{"formula": "calcite-type CdCO3", "case": "-3.6% (10-10) biaxial strain", "xc": "PBEsol+D3(BJ)-ATM", "mean atomic volume [A^3/atom]": 11, "expt.": "unstrained CdCO3 (R-3c): volume 11.39 Å³/atom (diffraction)"}
{"formula": "HgBiO2", "sg": "P4mm", "case": "pressure: 4 GPa", "xc": "GGA-PBE", "cell parameter a [Å]": 3.954, "c-axis lattice parameter [Å]": 4.433, "mass density [g/cc]": 10.58, "average nearest-neighbor distance ⟨dNN⟩ [Å]": 2.284, "minimum distance from Hg to its nearest neighbors [Å]": 2.403, "distance from Hg to its farthest first-shell neighbor [Å]": 2.403}
{"formula": "BaCaTi2O6", "sg": "P4/mmm", "case": "on the lattice of BaSrTi2O6", "xc": "PBEsol+U", "theoretical bandgap energy [eV]": 2.3}
{"formula": "gray Se", "case": "+2% uniaxial deformation along [11-20]", "xc": "PBE+D3(BJ)", "remark": "doubtful: it relaxed to a cell whose proportions differ from the given one's by over 8%; without LO-TO splitting", "ω_max(Γ) [cm⁻¹]": 205, "expt.": "unstrained Se (trigonal selenium, P3121): highest zone-centre phonon 237 cm⁻¹ (single crystal, A1, Raman)"}